First-principles data

HSE06@PBE predicts that Mg4NaRb3F12 (space group Im-3m) has a theoretical band gap Eg of 8.84 eV. revTPSS predicts that a two-dimensional (2D) nanosheet of GeSb2Te4 (GST-124) has a theoretical band gap Eg of 0.43 eV. PBE+D4 gives In4Sb3Bi (space group P-4m2) a theoretical band gap Eg of 0.00 eV. PBEsol predicts that HfZrSiO6 (space group P3m1) has a theoretical band gap Eg of 2.37 eV. PBE+D3(BJ) predicts that AlGa5In2N8 (space group P3m1) ((0001) biaxial strain, ε = +0.8%) has a theoretical band gap Eg of 0.57 eV. r2SCAN predicts that Y3Sc2In3N8 (space group Cm) has a theoretical band gap Eg of 1.58 eV. PBEsol predicts that PbMgS2 (space group P3m1) has a theoretical band gap Eg of 1.06 eV. revPBE gives GaAl3Te4 (space group I422) (at 3 GPa) a theoretical band gap Eg of 0.00 eV. LDA gives cuprite (dicopper oxide) (+2% uniaxial deformation along [110], cell otherwise fixed) a theoretical band gap Eg of 0.58 eV. In the lab, unstrained Cu2O (Pn-3m) shows a band gap of 2.2 eV (direct). PW91 predicts that hexagonal tungsten silicide ((0001) biaxial strain, ε = +0.8%) has a theoretical band gap Eg of 0.00 eV. As measured, WSi2 (hexagonal, P6222) has a band gap of 0.4 eV (film, thermal gap from intrinsic region above 800 K, metastable phase, sheet resistivity vs temperature). r2SCAN predicts that WGeSi (space group Ibam) (+2.4% uniaxial strain along [010], other dimensions held) has a theoretical band gap Eg of 0.00 eV. PBE gives TiWO4 (space group Cmmm) ((001) biaxial strain, ε = +1.5%) a theoretical band gap Eg of 0.00 eV. GW (G₀W₀@PBE) predicts that rhombohedral BaTiO3 (space group R3m) has a theoretical band gap Eg of 4.29 eV. In experiments on BaTiO3 (tetragonal perovskite), the band gap is 3.2 eV (approximate value). LDA predicts that Al4CuRh (space group P4/mmm) (at 12 GPa) has a theoretical band gap Eg of 0.00 eV. HSE06@PBE gives HfZrO4 (hafnium zirconate) (space group Pmmn) (+2.4% biaxial strain in (001), no Poisson relaxation) a theoretical band gap Eg of 5.83 eV. PBEsol predicts that RuWO4 (space group P-42_1m) ((001) biaxial strain, ε = +2%) (remark: doubtful: the gap is so narrow that the bands may be crossed or inverted) has a theoretical band gap Eg of 0.03 eV. SCAN predicts that a two-dimensional (2D) nanosheet of Cd4S2SeTe has a theoretical band gap Eg of 0.00 eV. PBE0@PBE gives Cd2PbSSe2 (space group Imm2) a theoretical band gap Eg of 2.90 eV. HSE06@PBE predicts that Hf3ZrO8 (space group Amm2) has a theoretical band gap Eg of 6.43 eV. PBE predicts that Cu5Ni4Co (space group P-6m2) ((0001) biaxial strain, ε = +3%) has a theoretical band gap Eg of 0.00 eV. WC gives WZ indium monophosphide a theoretical band gap Eg of 0.61 eV. In the lab, InP (P63mc) shows a band gap of 1.42 eV (nanostructure, 300 K, photoluminescence). PBE predicts that SnSi5Ge6 (space group P-4m2) (shear strain of +1.12% between the [110] and [001] directions) has a theoretical band gap Eg of 0.31 eV. HSE06@PBE gives SiO2 (space group Pccn) a theoretical band gap Eg of 7.47 eV. In the lab, SiO2 (phase not stated) shows a band gap of 9.0 eV (indirect). r2SCAN predicts that ZnMgSi2N4 (space group Pc) has a theoretical band gap Eg of 3.89 eV.